DFT results

compound & symmetry & case & method & remark & result & expt. \\
\hline
Pb3Te4Zn & C2/m & - & DFT (r2SCAN) & doubtful: the gap is so narrow that the bands may be inverted & mean electron mass 0.18 m_e & - \\
In2Ga4P3As3 & P3m1 & - & DFT (r2SCAN) & without LO-TO splitting & top optical phonon 372 cm-1 & - \\
ordered Mg0.75Zn0.25O & I4/mmm & - & DFT (r2SCAN) & - & volume 9 Å³/atom & - \\
10H-SiC & P3m1 & at 12 GPa & DFT (r2SCAN) & - & lowest optical phonon at the zone centre (negative if imaginary) 94.84 cm⁻¹; mean electronic relative permittivity 6.502; long-wavelength refractive index (mean over directions) 2.550; birefringence (extraordinary less ordinary index) 0.045 & SiC (phase not stated) at ambient pressure: refractive index 2.62 (at 690 nm, 298 K), size of the birefringence 0.043 (single crystal, at 589 nm); SiC (α) at ambient pressure: electronic permittivity 6.7 (from n squared) \\
MoScV4 & F-43m & - & hybrid DFT (HSE06) & - & calculated band gap 0.0 eV & - \\
AuIr2Mg6 & P-3m1 & - & DFT (LDA) & - & energy of formation -0.3 eV/atom & - \\
CN2Ru2Ti & P-3m1 & - & DFT (PBEsol) & - & energy of formation -0.1 eV/atom & - \\
MoGe & P213 & - & DFT (PBEsol) & - & lowest optical phonon at the zone centre (negative if imaginary) 111.6 cm⁻¹ & - \\
ordered Ta0.5Nb0.5Al3 & P4/mmm & keeping the TaNbW6 lattice & PET-OMat-S (machine-learned potential) & without LO-TO splitting & top optical phonon 282 cm-1 & - \\
Bi6CaIn3Sr2 & C2/m & +1.5% shear deformation between [001] and [010] & PET-OMat-S (machine-learned potential) & - & lowest optical phonon at the zone centre (negative if imaginary) 17.66 cm⁻¹ & - \\
HfO8PbSr4 & P2/m & - & mBJ & doubtful & hole mass (harmonic mean over directions) 7.833 m_e & - \\
cubic Cl2Sr & - & - & mBEEF & - & volume 29 Å³/atom & volume 28.30 Å³/atom (diffraction) \\
Be2Cd3S3Se2 & R3m & - & hybrid DFT (HSE06) & - & calculated smallest direct gap 1.685 eV & - \\
BNb2Sb & P6_3/mmc & keeping the Nb2BAs lattice & r²SCAN+SOC & - & density of states within about 0.2 eV of the Fermi level 0.300 states/eV per atom & - \\
Ta3Te4 & P6_3/m & - & DFT (PBEsol) & without LO-TO splitting & top optical phonon 207 cm-1 & - \\
ordered In0.8Al0.2Sb & Imm2 & - & r²SCAN+D3(BJ) & - & mean electron mass 0.03 m_e & - \\